B3LYP gives alpha-TeO2 (P41212) a calculated direct gap Eg^dir of 4.47 eV. When TeO2 (P41212) is measured, the smallest direct gap is 3.79 eV (alpha-TeO2 (paratellurite), powder, diffuse reflectance spectroscopy).

revPBE+D3 gives ferroelectric LiNbO3 (R3c) an a of 5.121 angstrom and a c lattice constant of 13.872 angstrom. Experiment gives LiNbO3 (R3c) a = 5.147, c = 13.856 Å (trigonal R3c, 298 K).

BLYP gives CsIO3 (R3m) a calculated energy gap of 3.34 eV. Experimentally, CsIO3 (R3m) has a band gap of 4.2 eV (powder).

r2SCANh gives skutterudite CoAs3 (Im-3) a modulus of elasticity in shear (isotropic) of 103 GPa, a polycrystalline Young's modulus E of 243 GPa, an isotropic transverse contraction ratio of 0.181, an elastic stiffness constant C11 of 282 GPa, an elastic stiffness constant C12 of 49.2 GPa and an elastic stiffness constant C13 of 49.2 GPa.

GGA-PBEsol predicts that defect chalcopyrite ZnGa2Se4 has a mean atomic volume of 23.5 Å3/atom.

r2SCAN with independent particles and G0W0's gap, at 589 nm predicts that rock salt CaS (Fm-3m) (on the r2SCAN structure) has a refractive index (RI) of 2.07 and a double refraction of 0.000.

SCAN gives cubic CeO2 a νTO(Γ) of 257 cm-1. In experiments on it, the zone-centre TO phonon is 275 cm⁻¹ (fluorite).

r2SCAN meta-GGA gives MnBr2 (P-3m1) a spin moment per Mn atom of 4.52 μ_B. Measurements on MnBr2 (P-3m1) find an ordered moment of 5 μB (CdI2 type, for Mn).

HSE06 hybrid DFT predicts that Cs2AgF4 (Cmce) has a spin moment per Ag atom of 0.60 μ_B.

AM05 predicts that B33 ZrNi (Cmcm) has a mean atomic volume of 16.1 Å3/atom. When it is measured, the volume is 16.65 Å³/atom (diffraction).

r2SCAN0 gives Cr7C3 (Pnma) a formation energy from the elements of 0.29 eV atom⁻¹. Experimentally, it has a formation enthalpy of -149.2 kJ/mol, or -0.1546 eV/atom (298 K, adiabatic oxygen combustion calorimetry).

r2SCAN0 gives rock salt BaS (Fm-3m) a calculated direct gap Eg^dir of 4.17 eV. Measurements on it find a smallest direct gap of 3.94 eV (NaCl structure, 2 K, at X).

LAK predicts that Cs2CdSn3Se8 (P2_12_12_1) has a formation energy from the elements of -0.77 eV atom⁻¹.

PBE+D3 predicts that goslarite (ZnSO4·7H2O) has a formation energy from the elements of -1.16 eV atom⁻¹. As measured, it has a formation enthalpy of -3077 kJ/mol for ZnSO4(H2O)7, or -1.181 eV/atom (orthorhombic).

PBE0 predicts that Bi2I4O13 (P2_12_12_1) (on the r2SCAN structure) has a calculated direct gap Eg^dir of 5.19 eV.

RPBE gives A15 Ti3Au a mean atomic volume of 17.1 Å3/atom. Experimentally, Ti3Au (Pm-3n) has a volume of 16.54 Å³/atom (diffraction).

r2SCAN0 predicts that cubic Laves phase HfCo2 (remark: in its own antiferromagnetic order) has a net magnetization of 0.00 Bohr magnetons per atom.

revPBE+D3 gives rock salt RbCl (Fm-3m) an elastic stiffness constant C33 of 34.8 GPa, an elastic stiffness constant C44 of 4.1 GPa and an elastic stiffness constant C66 of 4.1 GPa. Experimentally, it has a C44 of 4.7 GPa (cubic, 298 K).

revTPSS gives Bi2Mo3O12 (P2_1/c) a formation energy from the elements of -1.73 eV atom⁻¹.

optB88-vdW gives B1 SrS a formation energy from the elements of -2.38 eV atom⁻¹. As measured, SrS (Fm-3m) has a formation enthalpy of -108 kcal/mol (298 K).

r2SCAN+D3 gives Zr2InC MAX phase a modulus of elasticity in shear (isotropic) of 91.8 GPa, a polycrystalline Young's modulus E of 223 GPa, an isotropic transverse contraction ratio of 0.216, an elastic stiffness constant C11 of 271 GPa, an elastic stiffness constant C12 of 68.0 GPa and an elastic stiffness constant C13 of 65.5 GPa.

BLYP predicts that Sr2Co2O5 (Ima2) has an a of 16.470 angstrom, a length of lattice vector b of 5.549 angstrom and a c lattice constant of 5.453 angstrom. In experiments on it, a = 5.47, b = 5.574, c = 15.745 Å (brownmillerite, on the paper's own axes).

HSE06+D3 gives roquesite (CuInS2) a calculated direct gap Eg^dir of 1.39 eV. In the lab, it shows a band gap of 1.39 eV (powder, diffuse reflectance).

r2SCAN meta-GGA gives Heusler Co2MnSi (Fm-3m) an a of 5.584 angstrom. Measurements on it find a = 5.659 Å (single crystal, 298 K, single-crystal X-ray diffraction).

vdW-DF-cx gives marcasite-type FeSe2 a longitudinal wave velocity vl of 6.02 km/s, a transverse sound speed cT of 3.68 km/s and a Debye temperature θD of 476 K. Experimentally, it has a Debye temperature of 366 K (calorimetric).

MS2 gives Mg3Al2Si3O12 (Ia-3d) a bulk modulus B of 174 GPa. When Mg3Al2Si3O12 (Ia-3d) is measured, the bulk modulus is 172.8 GPa (295 K, Voigt-Reuss-Hill average of measured elastic constants).

B3LYP predicts that Pb5(PO4)3Cl (P63/m) has a calculated energy gap of 5.06 eV.

BEEF-vdW gives tetragonal LaC2 a formation energy from the elements of -0.24 eV atom⁻¹. In experiments on it, the formation enthalpy is -17 kcal/mol (298 K).

DFT-LDA predicts that VCl3 (R-3) has an a of 5.783 angstrom and a c lattice constant of 16.763 angstrom. In the lab, it shows a = 6.012 Å (BiI3 type).

DD-r2SCANH with spin-orbit coupling gives cubic SrF2 (Fm-3m) (on the r2SCAN structure) a calculated direct gap Eg^dir of 12.42 eV.

revTPSS gives antifluorite Mg2Pb a mean atomic volume of 26.8 Å3/atom. Experiment gives it a volume of 26.38 Å³/atom (293 K, diffraction).

GGA-PBE gives L12 Fe3Pt a net magnetization of 2.13 Bohr magnetons per atom. As measured, Fe3Pt (Pm-3m) has a saturation moment per atom of 2.2 μB (Cu3Au (L1_2) type, ordered, extrapolated to 0 K, magnetization).